Computed values

Compound & Symmetry & System & Theory & Remark & Result & observed \\
\hline
Rb$_{2}$Na$_{4}$Ag$_{2}$SO$_{3}$ & Pm, no. 6 & - & r²SCAN+D3(BJ) & doubtful & hole mass (harmonic mean over directions) 2.023 m_e & - \\
LaMo$_{5}$ & P4/mmm, no. 123 & - & PET-OMat-S (machine-learned potential) & without LO-TO splitting & highest zone-center phonon frequency 243 cm⁻¹ & - \\
ScZrTi2Bi2 & I4mm & - & DFT (r2SCAN) & without LO-TO splitting & highest zone-center phonon frequency 266 cm⁻¹ & - \\
Mg6HfO8 & Fm-3m & - & WC & - & hole mass (harmonic mean over directions) 1.859 m_e & - \\
SrGaBS4 & P4/nbm & - & DFT (PBEsol) & - & elastic constant C33 129.6 GPa; elastic constant C44 17.09 GPa; Poisson's ratio (Hill average) 0.277; longitudinal speed of sound in a polycrystal 4.683 km/s; transverse speed of sound in a polycrystal 2.601 km/s; elastic Debye temperature 307.8 K & - \\
ZnBi$_{2}$SnO$_{6}$ & R3, no. 146 & - & SevenNet-0 (machine-learned potential) & - & elastic constant C44 27.47 GPa; Poisson's ratio (Hill average) 0.355; longitudinal speed of sound in a polycrystal 3.803 km/s; transverse speed of sound in a polycrystal 1.805 km/s; elastic Debye temperature 250.9 K & - \\
Ni$_{2}$AuIn$_{2}$ & P3m1, no. 156 & - & SCAN & - & density of states within about 0.2 eV of the Fermi level 0.501 states/eV per atom & - \\
Zr$_{2}$Al & I4/mcm, no. 140 & in the Zr$_{2}$Si lattice & DFT (PBEsol) & - & density of states within about 0.2 eV of the Fermi level 0.993 states/eV per atom; Drude plasma energy (mean over directions) 4.044 eV; Drude plasma energy (in the basal plane) 3.715 eV; Drude plasma energy (along c) 4.631 eV; resistivity times mean free path, ρλ (mean over directions) 11.29 10⁻¹⁶ Ω m²; resistivity times mean free path, ρλ (in the basal plane) 13.24 10⁻¹⁶ Ω m² & - \\
Mg$_{3}$GeC$_{2}$N$_{6}$ & C2/m, no. 12 & - & DFT-LDA & - & hole mass (harmonic mean over directions) 1.095 m_e & - \\
NaCu$_{3}$TiS$_{4}$ & P-43m, no. 215 & - & PBEsol+DMFT & - & largest lasting moment of a d shell in the paramagnet 0.038 μB; largest instantaneous moment of a d shell 1.527 μB & - \\
SrOBr & C2/m, no. 12 & - & PET-MAD-S 1.6+D3(BJ) (machine-learned potential) & - & lowest optical phonon at the zone centre (negative if imaginary) 62.38 cm⁻¹ & - \\
strontium zinc oxide & R-3m, no. 166 & - & SevenNet-l3i5 (machine-learned potential) & - & bulk modulus 61 GPa & - \\
Zr$_{2}$Ir$_{3}$Cd$_{2}$ & R-3m, no. 166 & uniaxially strained by +2.4% along [1-100] & DFT-LDA & - & density of states within about 0.2 eV of the Fermi level 0.512 states/eV per atom & - \\
1T-PtS2 & P-3m1 & -3% biaxial strain in the (10-10) plane & HISS & - & calculated band gap 1.4 eV & unstrained PtS2 (P-3m1): band gap 0.7 eV (powder, quoted from Hulliger) \\
Al$_{4}$PAs$_{2}$Sb & R3m, no. 160 & uniaxially strained by +3% along [0001] & PET-MAD-S 1.6 (machine-learned potential) & - & energy relative to the unstrained cell 7.747 meV/atom; uniaxial stress, positive in tension 3.511 GPa & - \\
η-AuSn$_{4}$ & Ccce, no. 68 & - & PET-OMat-S (machine-learned potential) & - & volume 26 Å³ per atom & AuSn4 (Aea2): volume 24.84 Å³/atom (diffraction) \\
gamma-TiCu & P4/nmm & -3% biaxial strain in the (110) plane & DFT (PBEsol) & without LO-TO splitting & highest zone-center phonon frequency 330 cm⁻¹ & - \\
MgCdZnTe$_{2}$Se & C2, no. 5 & - & AM05 & - & volume 30 Å³ per atom & - \\
ordered Sn$_{0.25}$Ge$_{0.125}$Si$_{0.625}$ & P3m1, no. 156 & - & hybrid DFT (HSE06) & - & bulk modulus 75 GPa & - \\
CaO2 & Pa-3 & - & r²SCAN+D3(BJ) & - & volume 13 Å³ per atom & - \\
InGaNAs & R3m, no. 160 & -3% biaxial (0001) strain at constant perpendicular cell length & DFT (PBEsol) & - & energy relative to the unstrained cell 20.94 meV/atom; mean in-plane stress, positive in tension -6.252 GPa & - \\
IrN2 & P21/c & - & DFT (PBEsol) & - & volume 9 Å³ per atom & - \\
Ga2SeI4 & I4/mmm & - & DFT (PBEsol) & - & formation energy -0.3 eV per atom & - \\
SnTaNbO$_{6}$ & Cm, no. 8 & - & Hartree-Fock & doubtful: it relaxed to a cell whose proportions differ from the given one's by over 8% & calculated band gap 10.4 eV & - \\